Simulation summary

PBE gives a two-dimensional structure of InGe2SbS5 (isotropic in-plane strain of +3.6%) (remark: doubtful) a CBM depth below vacuum of 5.15 eV.
PET-MAD-S 1.6 (machine-learned potential) gives β-GaAlO3 (C2/m) ((010) in-plane biaxial strain of -1.2%) an energy relative to the unstrained structure of 3.929 meV/atom and an average in-plane normal stress (+ tensile, − compressive) of -5.398 GPa.
HSEsol gives AlTaO4 (Cmc21) a calculated Eg (direct) of 4.771 eV.
As measured, unstrained LaVO4 (P21/c) has a volume of 13.90 Å³/atom (293 K, diffraction). PBE gives tetragonal lanthanum orthovanadate ((100) in-plane biaxial strain of +1%) an average volume per atom of 15.7 Å³/atom.
PET-OMat-S (machine-learned potential) gives GdVO4 (I41/amd) (+1% biaxial strain in the (110) plane) an energy relative to the unstrained structure of 1.441 meV/atom and an average in-plane normal stress (+ tensile, − compressive) of 1.623 GPa.
Experiment gives Fe (Fm-3m) a = 3.577 Å (nanostructure). Experiment gives Fe (phase not stated) a density of 7890 kg/m³ (150 K). PBEsol gives elemental iron (Fe) (Fm-3m) (remark: doubtful) a mass density of 9.416 g cm⁻³, a nearest-neighbor distance averaged over all atoms of 2.406 Å, a length of lattice vector a of 3.403 Å and an avg. NN distance at the Fe site (12 neighbors) of 2.406 Å.
Experimentally, BeCl2 (Ibam) has a = 5.285, b = 9.807, c = 5.227 Å (diffraction, on the paper's own axes). Experimentally, unstrained BeCl2 (orthorhombic, Ibam) has a density of 1.9 g/cm³. r²SCAN+D3(BJ) predicts that SiS2-type beryllium dichloride ((100) in-plane biaxial strain of +1%) has a length of lattice vector b of 9.831 Å, a lattice constant c of 5.255 Å, a mass density of 1.998 g cm⁻³, a nearest-neighbor distance averaged over all atoms of 2.029 Å, a distance from beryllium to the closest atom in its first coordination shell of 2.029 Å and a longest Be bond length in the first coordination shell of 2.029 Å.
In experiments on SrMoO3 (Pm-3m), the Debye temperature is 510 K (polycrystal, 89% dense, from elastic constants, ultrasonic pulse-echo sound speeds). SevenNet-0 (machine-learned potential) predicts that cubic strontium molybdenum trioxide has a longitudinal sound velocity vl (polycrystalline) of 5.728 km s⁻¹, an isotropic aggregate VS of 2.036 km s⁻¹ and a Debye temperature ΘD from the average sound velocity of 288.6 K.
In experiments on AgI (F-43m), the volume is 34.31 Å³/atom (diffraction). PBEsol predicts that AgI (F-43m) (started as zinc blende) has an average volume per atom of 33.5 Å³/atom.
PBEsol predicts that In2AlAsSb2 (P3m1) ((0001) in-plane biaxial strain of -1.6%) has an energy relative to the unstrained structure of 4.895 meV/atom and an average in-plane normal stress (+ tensile, − compressive) of -1.632 GPa.
LDA predicts that the Sm-Y-Cd-Zn compound Sm2YCdZn4 (R-3m) (uniaxial [0001] strain of -1%) has an average strain perpendicular to the loading direction of 0.195 %.
PBEsol predicts that a two-dimensional structure of silver bismuth chloride (AgBiCl4) (uniaxially strained by +2% along a shortest lattice vector) has a valence band maximum below the vacuum level of 6.25 eV.